Calculated properties

* AgBC4N4 (P-43m), F substituting for C, 1 in 12: r²SCAN (remark: doubtful) largest on-site spin moment 0.912 μB
* RhMnBaP2 (I-4m2), (100) facet, slab thickness = 3.9 Å: HISS (remark: doubtful) work function φ 4.1 eV
* AgBO2 (I-42d): N12 computed widest band gap in the vicinity of the Fermi level 1.532 eV, computed highest occupied to lowest unoccupied eigenvalue gap 1.532 eV
* NaBeSb (P63/mmc), (11-20) surface, 4.1 Å film: HSE computed Eg 2.2 eV
* AgScRb2F6 (R-3): r²SCANh cell volume per atom 17 Å3/atom
* YBaNO (Pca21), (100) facet, slab thickness = 7.1 Å: r²SCAN ionization potential (IP) 2.6 eV
* AgCu3Pt8 (P-4m2): HSE (remark: doubtful: it includes the strain energy of another functional's geometry) ΔHf 0.1 eV/atom
* InBa3S4Cl (I4/mcm), neutral interstitial oxygen atom (O_{i}), 36-atom cell, μi = μi(pure element): r²SCAN formation energy E_f -0.8 eV
* Ta4Ir5 (I4/mmm): HSE (remark: doubtful: the cell's symmetry or starting geometry may have kept it from a lower structure) ΔHf -0.7 eV/atom
* GaZnMg6 (Amm2), indium-on-gallium substitution (InGa), 1 out of 8: MACE-MPA-0 (machine-learned potential) energy of substitution 0.0 eV
* SnZrS4, neutral vacancy on the zirconium sublattice (VZr) in a sheet, 36-site supercell: HSE computed widest band gap in the vicinity of the Fermi level 2.131 eV, computed highest occupied to lowest unoccupied eigenvalue gap 2.131 eV
* HfMn2 (P63/mmc): GGA-PBEsol ΔHf -0.3 eV/atom [experimental value: formation enthalpy = -61 kJ/mol (give or take 0.021, by direct synthesis calorimetry)]
* ordered Sn0.75Ge0.25Te0.375Se0.625 (I4/mmm): r²SCAN cell volume per atom 28 Å3/atom
* PdZrSrTe3 (P21/m), iron-on-palladium substitution (FePd), 1 out of 4: HSE (remark: doubtful: the moment doesn't fit the electron count, so bands are partly filled on this k-mesh) computed highest occupied to lowest unoccupied eigenvalue gap 0.000 eV, total magnetic moment per cell 2.75 μB, largest on-site spin moment 3.108 μB
* ordered Hf0.5Zr0.5Re2 (P63mc): vdW-DF-C09 (remark: doubtful: it includes the strain energy of another functional's geometry) excess enthalpy over a mechanical mixture of P63/mmc HfRe2 and P63/mmc ZrRe2 -0.225 meV per atom
* Cs2SeTeS (Cc): r²SCAN directionally averaged hole effective mass (harmonic mean) 2.442 mₑ, excess enthalpy over a mechanical mixture of Cmc21 Cs2SeS2 and Cmc21 Cs2SeTe2 20.14 meV per atom
* Ni2IrLa (R3m), (11-20) facet, slab thickness = 6.3 Å: GGA-PBEsol computed Eg 0.0 eV
* AlFeCo2 (Fm-3m), germanium-on-aluminum substitution (GeAl), 1 out of 8: PBEsol+DMFT maximum dynamically screened moment of a d shell in the paramagnetic state 2.574 μB, maximum equal-time d-shell moment 2.780 μB
* Zn2MgS3 (Pmn21): HSE computed widest band gap in the vicinity of the Fermi level 3.553 eV, computed highest occupied to lowest unoccupied eigenvalue gap 3.553 eV
* CoIr2Mn (I-4m2), (100) facet, slab thickness = 5.5 Å: MACE-MPA-0 (machine-learned potential) γ_surf 2.5 J m⁻²
* delafossite CoPtO2: r²SCAN+rVV10 electronic DOS in a window of about ±0.4 eV centered on the Fermi energy 0.156 states/eV per atom
* Mo2SSeTe2, neutral Se vacancy in a sheet, 36-atom cell: N12-SX (remark: doubtful) EA 3.9 eV
* NbEuNaKO5 (P4/nmm), ruthenium-on-niobium substitution (RuNb), 1 out of 4: GGA-PBEsol unit-cell parameter a 5.680 angstrom, cell parameter along the c axis 8.138 angstrom, mean distance between the dopant and its 5 nearest neighbours 1.849 angstrom, volume change per atom 0.092 %
* monoclinic wolframite-type WCuO4: GGA-PBEsol (remark: not the ground state) electronic DOS in a window of about ±0.4 eV centered on the Fermi energy 0.327 states/eV per atom, spin polarization near EF -45.16 %, largest on-site spin moment 0.618 μB [experimental value: WCuO4 (triclinic cuproscheelite, P-1): ordered moment = 0.67 μB (for Cu)]